Formula  Space group  Case  Theory  Result  experiment
rhombohedral germanium(II) selenide  -  -  r²SCAN  volume 23.4 Å^3/atom  GeSe (Pnma): volume 22.57 Å³/atom (diffraction)
L10 NiCu  -  -  GGA-PBEsol  density 9.403 g/cm^3; ⟨dNN⟩ 2.467 Å; lattice constant a 2.467 Å; c 3.547 Å; ⟨d⟩ from the Cu site to its 12 NNs 2.481 Å  -
ruthenium niobium nitride RuNbN2  P4/mmm  at 3 GPa  PET-MAD-S 1.6 (machine-learned potential)  volume 10.2 Å^3/atom  -
Cs2 I6 Li1 Sb1  Fm-3m  -  PBE+D4  calculated Eg^dir 2.044 eV  -